First-principles data

[PBE+U] Ag2CrF8Li3 (No. 166): maximum spin magnetic moment on a single atom = 2.930 μ_B
[HSEsol] CaFeH6Mg (No. 216), -1.5% biaxial strain in the (110) plane: theoretical smallest valence-to-conduction band gap at the same k-point = 3.917 eV
[r2SCAN+D3(BJ)] Cu2InO4Sc (No. 164): lowest zone-centre optic mode frequency (negative when imaginary) = 44.24 cm^-1
[optB88-vdW] NbSSe (No. 160) (remark: doubtful: it includes the strain energy of another functional's geometry): formation energy per atom = -1.03 eV per atom
[DFT-PBEsol] O6Pb2SiTi (No. 123): hole effective mass (harmonic mean over directions) = 0.382 mₑ, GH = 111.6 GPa, isotropic Young's modulus in the Voigt–Reuss–Hill (VRH) scheme = 281.6 GPa, νH = 0.262, polycrystalline longitudinal sound velocity = 6.301 km s⁻¹
[DFT-PBEsol] Fe2MnNi9 (No. 164), +0.75% biaxial strain in the (0001) plane: strain along the (0001) plane normal = -0.419 %
[DFT-PBE] LiPdSi2 (Cmcm): volume per atom = 16.2 A^3/atom
[rev-vdW-DF2] PbSnO2 (P4mm), +2.4% biaxial strain in the (001) plane: strain along the (001) plane normal = -2.810 %
[PBEsol0] AgMgHBr2 (P2/m), on the lattice of NaMgHBr2: theoretical smallest valence-to-conduction band gap at the same k-point = 3.982 eV
[DFT-PBEsol] germanium dioxide (No. 141): ε(0) = 11.7 [measured: GeO2 (phase not stated): static permittivity 7.44 (in the basal plane, 298 K, infrared)]
[EAM (force field)] 2H-silver (remark: without LO-TO splitting): ω_max(Γ) = 166 cm^-1
[DFT-PBE] AuCe4Cu2Pd (No. 47), at 3 GPa: density of states within about 0.2 eV of the Fermi energy = 2.129 states/eV per atom
[r2SCAN+D3(BJ)-ATM] AlGaN4Sc2 (No. 8): formation energy per atom = -1.47 eV per atom
[SevenNet-l3i5 (machine-learned potential)] Sr2TiZrO6 (I4/m): formation energy per atom = -3.18 eV per atom
[MACE-MPA-0 (machine-learned potential)] strontium metaniobate (No. 123): formation energy per atom = -2.91 eV per atom
[DFT-r2SCAN] NaCuVO4 (P4322): theoretical gap between occupied and unoccupied bands at the sampled k-points (may overestimate the band gap, reported as 0 below 0.1 eV) = 0.19 eV
[LAK] GeSiW (No. 63), +1% biaxial strain in the (010) plane: theoretical band gap = 0.00 eV
[DFT-r2SCAN] ZrTi3O8 (P2), at 15 GPa: lowest zone-centre optic mode frequency (negative when imaginary) = 23.58 cm^-1
[PBE+D3(BJ)] BiSbSeTe2 (No. 160), -0.75% biaxial strain in the (0001) plane: volume per atom = 30.5 A^3/atom
[DFT-r2SCAN] 19H-silicon carbide, -1.5% biaxial strain in the (0001) plane: volume per atom = 10.0 A^3/atom [measured: unstrained SiC (P3m1): volume 10.34 Å³/atom (diffraction)]
[DFT-PBEsol] MoO9W2 (No. 65), +2.4% biaxial strain in the (001) plane: a = 7.585 Å, length of lattice vector b = 13.10 Å, c = 3.792 Å, density = 5.354 g/cm3, average nearest-neighbour interatomic distance = 1.917 Å, min. Mo–1NN distance = 1.896 Å
[DFT-PBEsol] diniobium carbide (No. 164), +1.6% biaxial strain in the (0001) plane: volume per atom = 14.1 A^3/atom
[SevenNet-l3i5 (machine-learned potential)] La4N2Se3 (No. 58): bulk modulus B0 = 61 GPa
[DFT-PBEsol] zirconia (No. 137), +3.6% uniaxial strain along [110], other dimensions held (remark: doubtful): hole effective mass (harmonic mean over directions) = 1.349 mₑ
[GFN1-xTB (tight binding)] MoS2Se2W (No. 156) (remark: doubtful: it relaxed to a cell whose proportions differ from the given one's by over 8%): theoretical band gap = 1.07 eV [measured: MoS2Se2W (alloy, P63/mmc): optical gap 1.74 eV (nanostructure, UV-Vis absorbance)]
[PET-OMAD-S (machine-learned potential)] mercuric fluoride (No. 225): GH = 6.97 GPa, isotropic Young's modulus in the Voigt–Reuss–Hill (VRH) scheme = 20.46 GPa, elastic stiffness c11 = 143.8 GPa, elastic stiffness c12 = 85.24 GPa, elastic stiffness c44 = 1.00 GPa, νH = 0.468
[DFT-PBE] BaPb2Sn3O9 (P4/mmm): theoretical smallest valence-to-conduction band gap at the same k-point = 1.269 eV
[DFT (LDA)] Hf2S4Se2V, 2D sheet: net spin moment = 0.12 μB/atom
[DFT-PBE] SiGeSeS3 (P1) (remark: doubtful): hole effective mass (harmonic mean over directions) = 1.333 mₑ
[DFT-PBEsol] CaO6Pb2W (No. 225) (remark: without LO-TO splitting): ω_max(Γ) = 863 cm^-1
[RPBE] molybdenum diselenide, 2D sheet, +0.5% biaxial strain in its plane: lowest zone-centre optic mode frequency (negative when imaginary) = 152.1 cm^-1
[DFT-r2SCAN] CoNiSi4 (R-3m), -1.6% uniaxial strain along [0001]: density of states within about 0.4 eV of the Fermi energy = 0.186 states/eV per atom